SrAl2HfO6 (space group No. 121) by HSE06 → calculated direct gap E_g,dir 4.845 eV
YSc2InN4 (space group P4/mmm) by r²SCAN0 → calculated direct gap E_g,dir 2.396 eV
CaZnO2 (space group No. 156), +2% equibiaxial strain in (0001) by PBE0@PBE → calculated direct gap E_g,dir 4.599 eV
LaLuAl2O6 (space group No. 121), at a pressure of 1.5 GPa by HSE06+D3(BJ)-ATM → calculated direct gap E_g,dir 5.374 eV
Mg3Cd2Zn3S8 (space group No. 35) by PBE+D3(BJ) → calculated direct gap E_g,dir 2.178 eV
Ba2CaWO6 (barium calcium tungstate) (space group No. 87), +1.2% equibiaxial strain in (110) by HSE06@PBE → calculated direct gap E_g,dir 4.737 eV [observed: unstrained Ba2CaWO6 (I4/m): band gap = 3.6 eV (powder, diffuse reflectance)]
In2Sb2Se3Te3 (space group No. 8) by HSE06@PBE → calculated direct gap E_g,dir 0.587 eV
Ba2TiSnO6 (space group Pmm2), +1.5% biaxial strain in the (001) plane by r²SCANh → calculated direct gap E_g,dir 3.401 eV
ordered Sn0.5Ge0.5O2 (space group No. 150) by r2SCAN → calculated direct gap E_g,dir 2.921 eV
AlIn2GaO6 (space group No. 146) by r2SCAN → calculated direct gap E_g,dir 2.860 eV
AlBNP (space group No. 187), shear strain of +3% between the [1-100] and [11-20] directions by r2SCAN → calculated direct gap E_g,dir 1.146 eV
InGa2P2As (space group No. 8) by HSE06+D3(BJ) → calculated direct gap E_g,dir 1.703 eV
Ba2InTaO6 (space group P4/mmm), -1.5% biaxial strain in the (110) plane by HSE06@PBE → calculated direct gap E_g,dir 3.702 eV
zinc-blende Si0.5Ge0.5 by GFN1-xTB (tight binding) → calculated direct gap E_g,dir 1.858 eV
Na2HCl (space group R-3m), +3% biaxial strain in the (0001) plane by revTPSS → calculated direct gap E_g,dir 4.445 eV
GeS2 (germanium disulfide), sheet, isotropic in-plane strain of +1.6% by SCAN → calculated direct gap E_g,dir 1.936 eV